| Compound | Symmetry | Case | Theory | Remark | Result | experiment |
|---|---|---|---|---|---|---|
| TiNb4 | #12 | - | r2SCAN | - | lattice constant a 13.82 Å; cell length b 4.611 Å; cell length c 2.829 Å; ρ_calc 7.821 g/cm^3; mean NN distance 2.809 Å; ∠(a, c) of the conventional cell 98.86 degrees | - |
| Fe4CoPd2Ni | P4mm | (110) surface, 7.5 Å film | PBEsol | - | work function φ 4.75 eV | - |
| Y2ScGe2(1 0 0) surface | #127 | 14.5 Å thick | r2SCAN+SOC | - | calculated energy gap 0.00 eV | - |
| MoAl(0 0 1) surface | #227 | 6.2 Å thick | TM | doubtful: it includes the strain energy of another functional's geometry | surface energy σ 2.67 J/m^2 | - |
| WPt5 | #155 | neutral Pt on the W site (Pt(W)), 24-atom cell, Pt-rich growth conditions | PBEsol | - | formation enthalpy -0.10 eV | - |
| HfFeGe | P4/nmm | (001) surface, 18.7 Å film | r2SCAN | - | work function φ 3.50 eV | - |
| Au4Cu | #139 | Pt substituting for Au (Pt(Au)) (next to 8 Au and 4 Cu), 1/20 substitution | vdW-DF3-opt1 | doubtful: it includes the strain energy of another functional's geometry | substitution energy -0.14 eV | - |
| Mg3N2 | P63/mmc | - | HSE12 | - | calculated energy gap 2.91 eV | Mg3N2 (Ia-3): band gap 2.8 eV |
| ZrSn2PtSe8 | #5 | free-standing 2D crystal, thickness 1 layer | rVV10 | - | cleavage energy 0.40 J/m^2 | - |
| RbKS(1 1 0) surface | #62 | 10.6 Å thick | LDA | doubtful: it includes the strain energy of another functional's geometry | surface energy σ 0.41 J/m^2 | - |
| SnZnSSe | - | Cd substituting for Zn (Cd(Zn)) in a sheet, 1/9 substitution | PBEsol | doubtful | electron affinity χ 3.97 eV | - |
| MgPd5Zn2(1 0 0) surface | #139 | 6.1 Å thick | BEEF-vdW | - | work function φ 4.81 eV | - |
| BaCa2MgSi2O8 | #147 | Ga substituting for Si (Ga(Si)), 1/6 substitution | PBEsol | - | net μ_spin per cell 1 μ_B; largest local spin magnetic moment μ_spin 0.289 μ_B | - |
| Ca2PtAu | #38 | - | PBEsol | - | electronic density of states near the Fermi level (within about 0.2 eV) 0.348 states/eV per atom; mean carrier speed at the Fermi energy 6.788 10⁵ m/s | - |
| Ag2SiSeTe2(0 1 0) surface | #36 | 11.1 Å thick | vdW-DF3-opt1 | - | electron affinity χ 4.40 eV | - |
| ordered Cs1.5Rb0.5KBi | #156 | neutral F in an interstitial position (F(i)), 32-atom cell, chemical potentials of the pure elements | HSE06 | doubtful: it includes the strain energy of another functional's geometry | formation enthalpy -4.28 eV | - |